## B20 CoSi, zinc at the silicon position (Zn_Si), 1 out of 16
DFT-PBE results
lattice parameter a: 4.454 Å
mean dopant–neighbour distance over the 13 closest atoms: 2.585 Å
change in average atomic volume: 0.874 %

## Rb2GeS3 (space group C2/m)
DFT-PBEsol results
lattice parameter a: 13.44 Å
b: 6.831 Å
unit cell dimension c: 9.621 Å
conventional unit-cell parameter β: 125.3 deg

## IrO2 (space group P42/mnm), F substituting for O, 1 in 16
DFT-PBEsol results
lattice parameter a: 4.503 Å
unit cell dimension c: 3.173 Å
mean dopant–neighbour distance over the 3 closest atoms: 2.075 Å
change in average atomic volume: 1.081 %

## KLiSe (space group P4/nmm), zinc at the lithium position (Zn_Li), 1 out of 16
DFT-PBEsol results
lattice parameter a: 4.463 Å
unit cell dimension c: 7.238 Å
mean dopant–neighbour distance over the 4 closest atoms: 2.671 Å
change in average atomic volume: 1.152 %

## IrCoCu2Al4 (space group P4mm), germanium at the aluminum position (Ge_Al) (next to 4 Cu and 4 Ir), doped with 6.25% germanium
DFT-PBEsol results
lattice parameter a: 2.957 Å
unit cell dimension c: 11.60 Å
mean dopant–neighbour distance over the 8 closest atoms: 2.588 Å
change in average atomic volume: 0.434 %

## InTe (space group I4/mcm), selenium at the tellurium position (Se_Te), 1 out of 16
DFT-PBEsol results
lattice parameter a: 8.253 Å
unit cell dimension c: 7.006 Å
mean dopant–neighbour distance over the 2 closest atoms: 2.636 Å
change in average atomic volume: -0.847 %

## Ge2Si3 (space group Cm)
DFT-PBEsol results
lattice parameter a: 12.97 Å
b: 3.914 Å
unit cell dimension c: 9.583 Å

## SnSiO4 (space group Cmmm)
DFT-PBE results
lattice parameter a: 6.328 Å
b: 6.506 Å
unit cell dimension c: 2.979 Å

## MgCd3O4 (space group Amm2)
DFT-PBEsol results
lattice parameter a: 3.507 Å
b: 8.659 Å
unit cell dimension c: 8.302 Å
mass density: 5.605 g/cm³
average nearest-neighbour interatomic distance: 2.075 Å
closest atom–atom distance: 1.994 Å

## TiSi, (100) film, slab thickness of about 11 Å
DFT-PBEsol results
lattice parameter a: 3.790 Å
b: 4.112 Å
average nearest-neighbour interatomic distance: 2.609 Å
height difference Δz between the highest and lowest atoms: 9.091 Å

## NiCuSb2 (space group P-3m1)
DFT-r2SCAN results
lattice parameter a: 4.063 Å
unit cell dimension c: 5.109 Å
mass density: 8.316 g/cm³
average nearest-neighbour interatomic distance: 2.584 Å
closest atom–atom distance: 2.554 Å
experiment: a = 4.057, c = 5.134 Å (300 K, synchrotron powder XRD)

## Ta6GeSi (space group Pm-3), As substituting for Si, 1 in 4
DFT-r2SCAN results
lattice parameter a: 5.132 Å
mean dopant–neighbour distance over the 12 closest atoms: 2.891 Å
change in average atomic volume: 0.262 %